Calculated properties

formula; space group; system; experiment; method; remark; highest zone-center phonon frequency [cm⁻¹]
ordered InAs0.8Sb0.2; R3m; +1.5% uniaxial strain along [11-20], other dimensions held; -; PBEsol; without LO-TO splitting; 212
Hf2PtPd; Cmmm; -; -; MACE-MPA-0 (machine-learned potential); without LO-TO splitting; 130
Al2ScZn; F-43m; -; -; PBEsol; without LO-TO splitting; 283
ordered Ba0.5Sr0.5Te; P4/mmm; at 1 GPa; -; PBEsol; without LO-TO splitting; 127
rutile germania; P42/mnm; +2% uniaxial strain along [110]; unstrained GeO2 (rutile-type, P42/mnm): highest zone-centre phonon 873 cm⁻¹ (300 K, micro-Raman spectroscopy); r2SCAN+D3(BJ); without LO-TO splitting; 846
L12 TiIr3; Pm-3m; +2% biaxial strain in the (001) plane, other dimensions held; -; SevenNet-0 (machine-learned potential); without LO-TO splitting; 127
Ba2YSbO6; Fm-3m; on the lattice of Ba2ScSbO6; -; PET-OMAD-S (machine-learned potential); without LO-TO splitting; 825
YAu2Ge2; I4/mmm; at 9 GPa; -; HSE06; without LO-TO splitting; 329
wurtzite indium antimonide; -; +3% shear strain between [0001] and [1-100]; unstrained InSb (F-43m): highest zone-centre phonon 179.5 cm⁻¹ (300 K, THz-TDS and far-FTIR reflectivity); SevenNet-0 (machine-learned potential); without LO-TO splitting; 154
ScRh3B2; P6/mmm; +1.5% shear strain between [0001] and [1-100]; -; HSE06; without LO-TO splitting; 643
LiZnNO4; I-4; -; -; AM05; without LO-TO splitting; 921
Ti4CuInN2; P-6m2; -; -; PBEsol; without LO-TO splitting; 601
MnPd2In; Fm-3m; +0.75% biaxial strain in the (001) plane; -; PBEsol; without LO-TO splitting; 190
Sc2YN3; Immm; -; -; PET-OMAD-S (machine-learned potential); without LO-TO splitting; 552
NaCuGaBO4; I-4; on the lattice of CuAgGaBO4; -; PBEsol; without LO-TO splitting; 845
Pd7Li; Fm-3m; -; -; r2SCAN; without LO-TO splitting; 323
YCuAu2; P4/mmm; -; -; PBEsol; without LO-TO splitting; 172
Ir3In2Al; P4/mmm; -; -; r2SCAN; without LO-TO splitting; 364
YNi3Au2; P6/mmm; -; -; PBEsol; without LO-TO splitting; 269
YGaSe3; R3m; -; -; rev-vdW-DF2; without LO-TO splitting; 277
NaLiMgSe2; I-4m2; -; -; MACE-MPA-0+D3(BJ) (machine-learned potential); without LO-TO splitting; 391
TiNbN; P4/nmm; -; -; PET-OMat-S (machine-learned potential); without LO-TO splitting; 601
lutetium niobate; Cmcm; -; -; r2SCAN+D3(BJ); without LO-TO splitting; 897
ZnCrF6; R-3; -; -; PET-OMat-S (machine-learned potential); without LO-TO splitting; 612